Within r2SCAN0, matlockite-type BaFI is found to have a theoretical band gap of 6.05 eV.
LiScPtSn (No. 216) was studied in GGA-PBEsol, where its bulk modulus equals 117 GPa.
h-BN (at p = 2 GPa) was studied in r2SCAN+rVV10, where its volume equals 8.4 Å³ per atom. Experiment gives BN (P63/mmc) at ambient pressure a volume of 9.04 Å³/atom (diffraction).
Mg$_3$BN$_3$ (No. 123) (+1.2% uniaxial deformation along [001]) was studied in DFT-LDA, where its energy relative to the unstrained cell equals 1.177 meV/atom and its uniaxial stress, positive in tension equals 3.125 GPa.
ZrGa2-type TiAl$_2$ (-1% isotropic strain within the (100) plane) was studied in HSE, where its density of states within about 0.2 eV of the Fermi level equals 0.290 states/eV per atom, its energy relative to the unstrained cell equals 2.432 meV/atom and its mean in-plane stress, positive in tension equals -2.539 GPa.
RbBeP (No. 187) was studied in DFT-LDA, where its volume equals 21.0 Å³ per atom.
BaInSiF (No. 129) was studied in r²SCAN, where its lowest optical phonon at the zone centre (negative if imaginary) equals 56.74 cm⁻¹.
C49 HfSi2 (Cmcm) (+1.5% biaxial strain in the (010) plane, other dimensions held) was studied in PET-OMat-S (machine-learned potential) (remark: without LO-TO splitting), where its highest zone-center phonon equals 395 cm⁻¹.
Within HSE, Zr$_3$MoSi$_2$ (No. 65) is found to have a density of states within about 0.2 eV of the Fermi level of 0.568 states/eV per atom.
Pb2Zn2Se3Te (R3m) was studied in r2SCAN+rVV10, where its formation energy equals -0.50 eV per atom.
Within r2SCAN+rVV10, ZrTaB$_4$ (No. 191) ((1,1) superlattice) is found to have a density of states within about 0.4 eV of the Fermi level of 0.221 states/eV per atom.
KTlSeS (No. 46) (+1.5% uniaxial deformation along [010]) was studied in r²SCAN, where its lowest optical phonon at the zone centre (negative if imaginary) equals 41.70 cm⁻¹, its mean electronic relative permittivity equals 5.934 and its long-wavelength refractive index (mean over directions) equals 2.436.